r2SCAN meta-GGA run on BaFeZnF6 (space group P312) (remark: doubtful: the run may have ended in a false, metastable or unconverged electronic or spin state; without LO-TO splitting) finished: maximum zone-center phonon frequency (no LO-TO splitting) = 443 1/cm
PBE0-1/3 run on Sn3Si2Ge (space group Imm2) (remark: without LO-TO splitting) finished: maximum zone-center phonon frequency (no LO-TO splitting) = 402 1/cm
PET-OMAD-S (machine-learned potential) run on AlGa2P2Sb (space group Cm) (remark: without LO-TO splitting) finished: maximum zone-center phonon frequency (no LO-TO splitting) = 420 1/cm
r2SCAN meta-GGA run on SrLi2Al3 (space group P6/mmm) (remark: without LO-TO splitting) finished: maximum zone-center phonon frequency (no LO-TO splitting) = 440 1/cm
GFN1-xTB (tight binding) run on Ge3C (space group C2/m) (remark: without LO-TO splitting) finished: maximum zone-center phonon frequency (no LO-TO splitting) = 518 1/cm
rVV10 run on copper(I) dicyanamide (space group Cmcm), +2% equibiaxial strain in (001), other strain components zero (remark: without LO-TO splitting) finished: maximum zone-center phonon frequency (no LO-TO splitting) = 2320 1/cm; vs experiment: unstrained CuC2N3 (Cmcm): highest zone-centre phonon 2294 cm⁻¹ (powder, Raman and infrared spectroscopy)
HSE06 hybrid DFT run on ZrTi2AgN (space group P4/mmm) (remark: without LO-TO splitting) finished: maximum zone-center phonon frequency (no LO-TO splitting) = 622 1/cm
r2SCAN meta-GGA run on Ba2Au2Sn (space group Immm), -3% (100) biaxial strain (remark: without LO-TO splitting) finished: maximum zone-center phonon frequency (no LO-TO splitting) = 116 1/cm
DFT (PBEsol) run on 2H-silver aluminate, +1% [0001] uniaxial strain (remark: without LO-TO splitting) finished: maximum zone-center phonon frequency (no LO-TO splitting) = 774 1/cm; vs experiment: unstrained AgAlO2 (3-layer polytype, R-3m): highest zone-centre phonon 711 cm⁻¹ (powder, Raman)
DFT (PBEsol) run on strontium dialuminate (space group C2/c), -1% [010] uniaxial strain (remark: without LO-TO splitting) finished: maximum zone-center phonon frequency (no LO-TO splitting) = 944 1/cm
r2SCAN meta-GGA run on Ti4Ta4CrMo (space group P-1), -3.6% (001) biaxial strain (remark: without LO-TO splitting) finished: maximum zone-center phonon frequency (no LO-TO splitting) = 264 1/cm
r2SCAN meta-GGA run on GaAl3PAs3 (space group Cm), -1.5% biaxial strain in the (010) plane (remark: without LO-TO splitting) finished: maximum zone-center phonon frequency (no LO-TO splitting) = 433 1/cm
vdW-DF-cx run on H2Hg2O3 (space group P-3m1), lattice parameters set to H2Cd2O3 values (remark: without LO-TO splitting) finished: maximum zone-center phonon frequency (no LO-TO splitting) = 3473 1/cm
PET-OMAD-S (machine-learned potential) run on ordered Sc0.75Ga0.25N (space group Cmmm) (remark: without LO-TO splitting) finished: maximum zone-center phonon frequency (no LO-TO splitting) = 673 1/cm
r2SCAN meta-GGA run on Sr3Ga3Ge2SbO14 (space group P321), +3% (0001) biaxial strain (remark: without LO-TO splitting) finished: maximum zone-center phonon frequency (no LO-TO splitting) = 811 1/cm
SevenNet-0+D3(BJ) (machine-learned potential) run on laitakarite (Bi4Se3) (space group R-3m) (remark: without LO-TO splitting) finished: maximum zone-center phonon frequency (no LO-TO splitting) = 153 1/cm